DFT results

Q: What does HSE06+BSE give for Pb2HgO2Cl2 [C2/m] (+2.4% isotropic strain within the (010) plane)?
A: The binding energy of the lowest direct exciton is 0.467 eV, the energy of the lowest bright exciton is 3.414 eV, the reflectance at 589 nm is 17.88 % and the refractive index at 589 nm is 2.465.

Q: What does HSE06 hybrid DFT give for ordered Mg0.25Cd0.25Hg0.5S [P4mm] (remark: doubtful: it includes the strain energy of another functional's geometry)?
A: The formation energy is -0.50 eV/atom.

Task: estimate the HSE06 hybrid DFT result for Y2CuAgSe4 [Pm].
Answer: volume 24.9 Å³/atom

Task: estimate the GGA-PBEsol result for HfPd5 [Cmmm].
Answer: volume 15.2 Å³/atom

Task: estimate the TPSS result for CaIr2In2 [I4/mmm] ([001] axis strained uniaxially by +3%).
Answer: volume 21.8 Å³/atom

Q: What does M11-L give for Si2PN3 [P21]?
A: The calculated band gap is 2.50 eV.

Task: estimate the GGA-PBEsol result for W2Ru5 [R-3m].
Answer: density of states within about 0.2 eV of the Fermi level 1.121 states/eV per atom

Task: estimate the r2SCAN meta-GGA result for ordered In0.25Al0.75P0.25As0.75 [Pmm2].
Answer: shear modulus (Hill average) 41.57 GPa, Young's modulus (Hill average) 105.3 GPa, Poisson's ratio (Hill average) 0.266, Vickers hardness (empirical estimate) 6.278 GPa and longitudinal speed of sound in a polycrystal 5.717 km/s

Task: estimate the HSE06@PBE result for NaAuO2 [Cmcm].
Answer: calculated smallest direct gap 3.308 eV

Task: estimate the MS0 result for MnFe2Co4Pd2 [P3m1].
Answer: net magnetic moment 1.86 μB/atom

Task: estimate the GGA-PBEsol result for ScPdGa [P-62m].
Answer: formation energy -0.90 eV/atom

Task: estimate the MACE-MPA-0 (machine-learned potential) result for β′-TaRu (P = 4 GPa).
Answer: volume 15.7 Å³/atom
As measured, TaRu (P4/mmm) at ambient pressure has a volume of 15.96 Å³/atom (diffraction).

Task: estimate the HSE06 hybrid DFT result for MnFe2PdPt2 [P4mm] (remark: not the ground state; doubtful: the cell isn't fully relaxed).
Answer: volume 14.7 Å³/atom

Task: estimate the r2SCAN meta-GGA result for In4AlN4As [R3m] ([0001] axis strained uniaxially by +1.2%).
Answer: volume 16.7 Å³/atom

Task: estimate the r2SCAN meta-GGA result for PbZnSSe [P63mc].
Answer: volume 28.3 Å³/atom

Task: estimate the GGA-PBEsol result for Pb2MnWO6 [C2/m].
Answer: formation energy -1.68 eV/atom

Task: estimate the GGA-PBEsol result for SrIr2Si2 [I4/mmm] ([100] axis strained uniaxially by -1.5%).
Answer: volume 17.4 Å³/atom

Task: estimate the HSE06+D3 result for C5H14ClN3 [P21/c] (P = 4 GPa).
Answer: longest distance from Cl to its first shell of neighbours 2.242 Å and change in volume -16.61 %

Task: estimate the SevenNet-l3i5 (machine-learned potential) result for SrCdS2O8 [R-3] (lattice parameters set to SrMgS2O8 values).
Answer: shear modulus (Hill average) 29.70 GPa, Young's modulus (Hill average) 79.05 GPa, elastic constant C11 132.4 GPa, elastic constant C12 69.29 GPa, elastic constant C13 58.96 GPa and elastic constant C33 85.96 GPa

Task: estimate the rev-vdW-DF2 result for ordered GeSSe0.5Te0.5 [Cm].
Answer: formation energy -0.14 eV/atom

Task: estimate the GGA-PBEsol result for NaAgIn2Se4 [Ama2].
Answer: energy relative to the I-4 order 64.15 meV/atom

Q: What does SevenNet-l3i5+D3(BJ) (machine-learned potential) give for SiCl2F3I [Cmce] (remark: doubtful: it relaxed to a cell whose proportions differ from the given one's by over 8%)?
A: The volume is 23.0 Å³/atom.

Q: What does r²SCAN+D3(BJ) give for S [P21/c] (-2.4% isotropic strain within the (100) plane)?
A: The energy relative to the unstrained cell is 1.980 meV/atom and the mean in-plane stress, positive in tension is -0.478 GPa.

Task: estimate the HSE06 hybrid DFT result for Cu3IrCd8 [Pm-3m] (lattice parameters set to Cu3IrIn8 values).
Answer: calculated band gap 0.00 eV

Task: estimate the PBEsol+U result for RbNiO6I [P312] (remark: doubtful).
Answer: hole mass (harmonic mean over directions) 4.841 m_e

Task: estimate the optB88-vdW result for Sr3PbCu2O6 [P1] (C2 order).
Answer: calculated band gap 0.00 eV

Task: estimate the HSE06 hybrid DFT result for VSi [P213].
Answer: bulk modulus 202 GPa

Q: What does PET-OMat-S (machine-learned potential) give for TiNi3 [I4/mmm]?
A: The volume is 11.7 Å³/atom.
Experimentally, TiNi3 (P63/mmc) has a volume of 11.67 Å³/atom (diffraction).

Q: What does r²SCAN+rVV10 give for Ge2Bi2S5 [P-3m1] (+1.2% biaxial strain in the (0001) plane)?
A: The onset of strong absorption (10 per μm) is 1.550 eV, the reflectance at 589 nm is 50.26 %, the refractive index at 589 nm is 5.181, the extinction coefficient at 589 nm is 1.861, the refractive index at 193 nm is 0.858 and the extinction coefficient at 193 nm is 1.705.

Q: What does HSE06 hybrid DFT give for Ge4Sn2SeTe5 [P3m1]?
A: The calculated band gap is 0.49 eV.

Q: What does DFT-LDA give for VMnAl2 [P4/mmm] (remark: without LO-TO splitting)?
A: The highest zone-center phonon frequency is 365 cm-1.

Q: What does LAK give for ordered Hf0.625Zr0.375N [P2/m] (-2.25% isotropic strain within the (001) plane)?
A: The density of states within about 0.4 eV of the Fermi level is 0.269 states/eV per atom.